* ZnCs₂SiTe₄ [C2]: r²SCAN volume 41 Å³ per atom
* Rb3Ru2Br9 [R3m]: r²SCAN volume 31 Å³ per atom
* Rb2Ni3Se4 [P63/mmc]: PBE volume 27 Å³ per atom
* IrAsTe [Pca2₁]: r²SCAN volume 20 Å³ per atom
* AlPO₄ [C2]: PBEsol volume 17 Å³ per atom; vs lab value: AlPO4 (P3121): volume = 12.89 Å³/atom (diffraction)
* RuTaGe [F-43m]: r²SCAN volume 18 Å³ per atom
* PaLaO₄ [I4₁/amd]: r²SCAN volume 14 Å³ per atom
* Rb2CaMgBi2 [Pccm]: r²SCAN+rVV10 volume 39 Å³ per atom